Computed values

Formula  Symmetry  System  experiment  Method  Remark  Result
La2TiRuO6  P4/mmm  -  -  r2SCAN+rVV10  -  near-Fermi-level density of states (DOS, window half-width ≈ 0.2 eV) 0.225 states/eV per atom
tolbachite (cupric chloride)  -  -  -  PET-OMat-S (machine-learned potential)  doubtful: it includes the strain energy of another functional's geometry  total-energy difference E − E_R-3m -80.76 meV/atom
Ti2MnFe  P4/mmm  +0.75% equibiaxial strain in (001)  -  GGA-PBE  without LO-TO splitting  ω_max(Γ) 342 cm^-1
Mn3Fe3Cd2  P-6m2  -  -  r²SCAN  -  near-Fermi-level density of states (DOS, window half-width ≈ 0.2 eV) 0.678 states/eV per atom; spin polarization around the Fermi energy -42.03 %; highest spin moment of any atom 3.246 Bohr magnetons
SrPbAsBr  Pmm2  -  -  PBE+D3(BJ)  doubtful  me* 0.74 mₑ
Fe3Co  Cmmm  under uniaxial strain of +1.5% in the [001] direction, other dimensions fixed  -  LDA  -  calculated electronic band gap 0.00 eV
BiI3  -  sheet  -  GGA-PBE  -  EA 4.02 eV
Ge2SiN4  Imma  -1% equibiaxial strain in (001)  -  GGA-PBE  -  hole effective mass (harmonic mean over directions) 0.962 mₑ; energy relative to the unstrained structure 2.703 meV/atom; average in-plane normal stress (+ tensile, − compressive) -4.388 GPa
Sc5Al2P7  C2/m  -  -  LDA  -  calculated electronic band gap 0.00 eV
rock salt calcium selenide  Fm-3m  -  -  r²SCAN  -  me* 0.40 mₑ
In3Sn  C2/m  -  -  GGA-PBEsol  doubtful  Fermi-level density of states 0.434 states/eV per atom
cubic perovskite STO  -  -1.5% equibiaxial strain in (001)  -  GGA-PBE  -  energy relative to the unstrained structure 6.604 meV/atom; average in-plane normal stress (+ tensile, − compressive) -5.676 GPa
WMoN2  P3m1  +1.5% uniaxial strain along [0001]  -  GGA-PBEsol  -  lowest zone-center optical phonon frequency (negative if imaginary) 93.52 cm^-1
NbTiO4  P4/mmm  +1.6% uniaxial strain along [001]  -  WC  -  net magnetic moment μ 0.16 μB per atom
gold (Au)  -  -  volume = 16.88 Å³/atom (293 K, diffraction)  EAM (force field)  -  mean atomic volume 17.0 A^3/atom
MnCoAs  P4/nmm  -1% equibiaxial strain in (001)  -  GGA-PBEsol  -  lattice parameter a 3.548 Å; lattice parameter c 5.936 Å; density 8.393 g/cc; mean nearest-neighbour (NN) spacing 2.358 Å; shortest Co–X distance (X in the first shell) 2.332 Å; maximum first-shell Co–neighbour separation r_max 2.682 Å